- Al3PtNb2 (space group P6_3/mmc), fixed Nb2NiAl3 cell: PBEsol intrinsic resistivity at 300 K 14 uOhm cm
- Zn5HgS4Te2 (space group R3), under +3% shear between [11-20] and [0001]: PET-OMAD-S (machine-learned potential) E(ε) − E(0) 1.350 meV/atom, shear stress τ 0.632 GPa
- Zn3CdSi2O8 (space group R-3m): PBEsol computed E_gap 2.0 eV
- CuMnIr2Mg8 (space group P422): vdW-DF-cx (remark: not the ground state) electronic density of states near the Fermi level (within about 0.4 eV) 0.532 states/eV per atom, spin polarisation near the Fermi level -37.51 %, max. atomic spin moment ms 3.789 Bohr magnetons
- Bi2GeO5 (space group Cmc2_1), +1.5% biaxial strain parallel to (100): r²SCAN volume 15 Å³ per atom [lab value: unstrained Bi2GeO5 (Cmc21): volume 14.46 Å³/atom (diffraction)]
- Sc2BiLaO6 (space group Imm2): PBEsol volume 13 Å³ per atom
- K2Li4BiSb (space group Pmm2), -2.25% uniaxial strain along [001]: PBEsol volume 27 Å³ per atom
- δ′-NbN (space group P6_3/mmc): PBEsol electronic density of states near the Fermi level (within about 0.2 eV) 0.206 states/eV per atom, average electron speed at the Fermi level 4.713 10⁵ m/s, GH 209.9 GPa, Young's modulus E in the Hill approximation 523.1 GPa, stiffness matrix element C11 617.4 GPa, stiffness matrix element C12 230.6 GPa [lab value: NbN (hexagonal epsilon-NbN, P63/mmc): shear modulus 200.5 GPa (ceramic, 300 K, ultrasonic interferometry); NbN (ε, hexagonal, P63/mmc): Young's modulus 480 GPa]
- ZnPt4Mg3 (space group I4/mmm): HSE06 formation energy per atom -0.9 eV/atom
- InCu3 (space group I4/mmm): RPA@r2SCAN formation energy per atom 0.0 eV/atom
- hcp Au (space group P6_3/mmc), [11-20] axis strained by +1%, remaining dimensions unchanged: HSE12s lowest optical phonon frequency at Γ (imaginary shown as negative) 47.12 cm-1
- CdCu2SiS2Te2 (space group C2), [001] axis strained uniaxially by -2%: HSE06 volume 23 Å³ per atom
- AgAu (space group Pmmn): PET-OMAD-S (machine-learned potential) (remark: without LO-TO splitting) highest-frequency Γ mode without LO–TO splitting 162 cm-1
- Cu3RhHf2 (space group P4mm), 8 GPa: vdW-DF3-opt1 electronic density of states near the Fermi level (within about 0.2 eV) 0.491 states/eV per atom
- SnAl2O5 (space group Cmcm): rev-vdW-DF2 (remark: doubtful: it includes the strain energy of another functional's geometry) formation energy per atom -2.7 eV/atom
- AuPS2 (space group Pm): HSE06+D3(BJ) computed E_gap 1.5 eV
- PtWGe (space group P4/nmm): HSE06 (remark: doubtful: it includes the strain energy of another functional's geometry) formation energy per atom 0.0 eV/atom
- TaRuAs (space group F-43m), -1.5% biaxial strain in the (111) plane: SCAN E(ε) − E(0) 7.189 meV/atom, mean in-plane normal stress in the tension-positive convention -5.195 GPa
- WNb3C3 (space group R3m): MACE-MPA-0 (machine-learned potential) stiffness matrix element C44 61.06 GPa, Poisson's ratio (Voigt–Reuss–Hill average) 0.344, polycrystalline P-wave velocity 6.408 km/s, polycrystalline transverse sound velocity 3.121 km/s, elastic Debye temperature θD 453.1 K
- SnAu2Sb (space group R-3m), +0.75% biaxial strain parallel to (11-20): PBEsol electronic density of states near the Fermi level (within about 0.2 eV) 0.465 states/eV per atom, average electron speed at the Fermi level 10.09 10⁵ m/s, E(ε) − E(0) 0.838 meV/atom, mean in-plane normal stress in the tension-positive convention 0.684 GPa
- BiTlAg2Cl6 (space group R3), +2% biaxial strain parallel to (0001): PBEsol volume 27 Å³ per atom
- NiCu2 (space group Cmcm): PBEsol+DMFT largest persistent d-electron local moment in the paramagnet 0.172 Bohr magnetons, maximum equal-time d-shell moment 0.974 Bohr magnetons, quasiparticle mass renormalisation 1.558
- HfZrPb4 (space group P-1): PBEsol theoretical density 12.39 g/cm3, average nearest-neighbor distance ⟨dNN⟩ 3.069 angstrom, a 6.115 angstrom, b-axis length 6.117 angstrom, lattice constant c 8.156 angstrom, average distance d_avg from Zr to the 12 nearest atoms 3.298 angstrom
- Rb2HfCl6 (space group R-3): r2SCAN+D3(BJ)-ATM mean electronic dielectric constant ε∞ 2.834, direction-averaged n(0) 1.683, refractive index difference ne − no 0.000